beta-YDS was studied in r2SCAN, where its lattice constant a equals 6.884 Å, its lattice constant b equals 8.991 Å and its lattice constant c equals 4.733 Å. In the lab, Y2Si2O7 (C2/m) shows a = 6.9, b = 8.98, c = 4.72 Å (on the paper's own axes).
Within r2SCAN, GaAg2Mg6 (space group P-3m1) is found to have a lattice constant a of 4.781 Å and a lattice constant c of 8.838 Å.
CuPN2 (space group I-42d) was studied in r2SCAN, where its lattice constant a equals 4.460 Å and its lattice constant c equals 7.671 Å. Measurements on it find a = 4.503, c = 7.616 Å (powder X-ray diffraction).
Within r2SCAN, Zn3Cd3Se5Te (space group Cm) is found to have a lattice constant a of 14.06 Å, a lattice constant b of 4.220 Å and a lattice constant c of 11.93 Å.
Tantalum incorporated on the germanium sublattice (Ta_Ge) (7-fold site) in Pt3Ge2 (space group Cmcm) (1/12 substitution) was studied in r2SCAN, where its lattice constant a equals 3.512 Å, its lattice constant b equals 12.21 Å, its lattice constant c equals 7.647 Å, its mean distance from the doped site to its 7 nearest neighbours equals 2.599 Å and its change in volume per atom equals 1.109 %.
AgRbSiF6 (space group P312) was studied in r2SCAN, where its lattice constant a equals 5.778 Å and its lattice constant c equals 5.331 Å.
Within r2SCAN, aluminum incorporated on the germanium sublattice (Al_Ge) in ZrGeSiN4 (space group I212121) (1/4 substitution) is found to have a lattice constant a of 6.080 Å, a lattice constant b of 7.014 Å, a lattice constant c of 7.400 Å, a mean distance from the doped site to its 4 nearest neighbours of 1.887 Å and a change in volume per atom of 0.755 %.
lanthanum orthovanadate (space group P4/nbm) was studied in HSE06, where its lattice constant a equals 5.783 Å, its lattice constant c equals 4.774 Å, its density equals 5.280 g/cm³, its mean distance to the nearest neighbour equals 1.847 Å and its shortest distance between two atoms equals 1.711 Å.
Au substituting for Pb in zero-dimensional perovskite Cs4PbBr6 (space group R-3c) (1 in 4) was studied in r2SCAN, where its lattice constant a equals 13.72 Å, its lattice constant c equals 17.42 Å, its mean distance from the doped site to its 6 nearest neighbours equals 2.885 Å and its change in volume per atom equals -0.625 %.
Ba4PI5 (space group C2/m) was studied in HSE06, where its lattice constant a equals 21.47 Å, its lattice constant b equals 4.926 Å, its lattice constant c equals 9.639 Å, its density equals 4.114 g/cm³, its mean distance to the nearest neighbour equals 3.365 Å and its β of the conventional cell equals 105.8 °.
Within HSE06, tantalum incorporated on the hafnium sublattice (Ta_Hf) in ordered Hf0.5Zr0.5O2 (space group I41md) (1/4 substitution) is found to have a lattice constant a of 7.165 Å, a lattice constant c of 10.32 Å, a mean distance from the doped site to its 4 nearest neighbours of 2.006 Å and a change in volume per atom of -0.613 %.
Within r2SCAN, TaNb3Ti2C6 (space group C2/m) is found to have a lattice constant a of 10.40 Å, a lattice constant b of 3.136 Å, a lattice constant c of 8.872 Å, a density of 7.970 g/cm³, a mean distance to the nearest neighbour of 2.191 Å and a β of the conventional cell of 115.3 °.
Within r2SCAN, Rh2YMgSi2 (space group C2/m) is found to have a lattice constant a of 7.232 Å, a lattice constant b of 4.179 Å, a lattice constant c of 6.666 Å, a density of 6.185 g/cm³, a mean distance to the nearest neighbour of 2.577 Å and a mean distance from Si to its 4 nearest neighbours of 2.468 Å.
Within PBEsol, CaCuIn2 (space group Cmcm) is found to have a lattice constant a of 4.369 Å, a lattice constant b of 10.61 Å, a lattice constant c of 7.430 Å, a density of 6.426 g/cm³, a mean distance to the nearest neighbour of 2.764 Å and a shortest distance between two atoms of 2.684 Å. When it is measured, a = 4.442, b = 10.68, c = 7.449 Å (diffraction, on the paper's own axes).
A (111)-cut slab of titanium trialuminide (film thickness ~9 Å) was studied in PBEsol, where its lattice constant a equals 5.589 Å, its mean distance to the nearest neighbour equals 2.718 Å and its height between the outermost atoms equals 7.213 Å.
Within PBEsol, Ru2VSi (space group P4/mmm) is found to have a lattice constant a of 4.147 Å and a lattice constant c of 2.942 Å.